NbMoCr₂C₂ [Pm, #6]; DFT-PBEsol; volume per atom: 11.3 Å³/atom
SrLa₂SnO₆ [R3̄, #148]; LAK; volume per atom: 16.0 Å³/atom
TaW3SSe7 [P3m1], -1% uniaxial strain along [11-20]; rev-vdW-DF2; volume per atom: 20.5 Å³/atom
Co₆ZnGe [P4/mmm, #123], spin-restricted; DFT (r2SCAN); volume per atom: 10.8 Å³/atom
C4H8N2O2Se [P-1], at 4.5 GPa; rVV10 (remark: doubtful: the cell isn't fully relaxed); volume per atom: 8.2 Å³/atom
H4SnNBr3 [R3]; hybrid DFT (HSE06); volume per atom: 23.4 Å³/atom
Co₂Pt₃Cu₂ [R3m, #160]; PET-OMat-S (machine-learned potential); volume per atom: 13.5 Å³/atom
BaYO6I [P312]; DFT-PBEsol; volume per atom: 16.6 Å³/atom
CsTlSe [P4/nmm]; DFT (r2SCAN); volume per atom: 39.0 Å³/atom
Fe₄CoAl₅ [P4/mmm, #123]; DFT (LDA); volume per atom: 11.1 Å³/atom
TiZrCN [R3m]; DFT-PBEsol; volume per atom: 11.0 Å³/atom
C₁₃H₁₂N₂O₂ [P1̄, #2], (001)-plane biaxial strain: +1.6%; r2SCAN+D3(BJ); volume per atom: 9.4 Å³/atom [measured: unstrained C13H12N2O2 (P-1): volume 10.06 Å³/atom (298 K, diffraction)]
Ni₇SnAl₄ [P3̄m1, #164]; DFT (r2SCAN); volume per atom: 12.2 Å³/atom
Ca₃Cu₂O₅ [Immm, #71], (010)-plane biaxial strain: -0.5%; PET-MAD-S 1.6 (machine-learned potential); volume per atom: 12.0 Å³/atom
SrO (strontium oxide) [Pm3̄m, #221], 5 GPa; hybrid DFT (HSE06); volume per atom: 14.3 Å³/atom [measured: SrO (Fm-3m) at ambient pressure: volume 17.01 Å³/atom (diffraction)]
ordered MgSe₀.₂₅S₀.₂₅Te₀.₅ [C2, #5]; DFT (r2SCAN); volume per atom: 28.6 Å³/atom
C40 titanium disilicide [P6₂22, #180], 3 GPa; DFT (LDA); volume per atom: 13.3 Å³/atom [measured: TiSi2 (Fddd) at ambient pressure: volume 14.14 Å³/atom (diffraction)]
Nb₂MoReSe₈ [P3m1, #156], (0001)-plane biaxial strain: -1%; GFN1-xTB (tight binding) (remark: doubtful: it relaxed to a cell whose proportions differ from the given one's by over 8%); volume per atom: 18.2 Å³/atom
CO₂ (carbon dioxide) [P4₂/mnm, #136], 2 GPa; DFT (LDA); volume per atom: 11.1 Å³/atom [measured: CO2 (Pa-3) at ambient pressure: volume 14.82 Å³/atom (150 K, diffraction)]
CeNF [R3̄m, #166]; DFT (r2SCAN); volume per atom: 14.4 Å³/atom
Fe₄MnCoPt₄Ni₂ [P4mm, #99]; PET-OMat-S (machine-learned potential); volume per atom: 13.2 Å³/atom
NiSiS [Pca2₁, #29]; MACE-MPA-0 (machine-learned potential); volume per atom: 14.6 Å³/atom
PbCdSnS₃ [P3m1, #156]; DFT-PBEsol; volume per atom: 23.0 Å³/atom
ZrNiSi₂ [Pmn2₁, #31]; SevenNet-0 (machine-learned potential); volume per atom: 14.4 Å³/atom
ordered Ta₂Se₀.₂₅S₀.₇₅ [I4mm, #107], 3 GPa; rev-vdW-DF2; volume per atom: 16.9 Å³/atom
RhSn₂ [Fm3̄m, #225]; hybrid DFT (HSE06); volume per atom: 21.1 Å³/atom [measured: RhSn2 (I4/mcm): volume 19.37 Å³/atom (diffraction)]
HfHgS₂ [R3̄m, #166]; DFT-PBEsol; volume per atom: 23.6 Å³/atom
CaSn₂S₃ [P3̄m1, #164]; DFT-PBEsol; volume per atom: 23.6 Å³/atom
CdZn4S2Se3 [R3m], -1.2% biaxial strain in the (0001) plane; DFT (r2SCAN); volume per atom: 22.2 Å³/atom
Co₂Pt₂Ni [Imm2, #44]; DFT-PBEsol; volume per atom: 12.5 Å³/atom
Ta₇VC₄ [Pm, #6]; PET-MAD-S 1.6 (machine-learned potential); volume per atom: 13.4 Å³/atom
ordered Sn₀.₃₇₅Ge₀.₃₁₂₅Si₀.₃₁₂₅ [P3m1, #156], (0001)-plane biaxial strain: +1%; GFN1-xTB (tight binding); volume per atom: 26.7 Å³/atom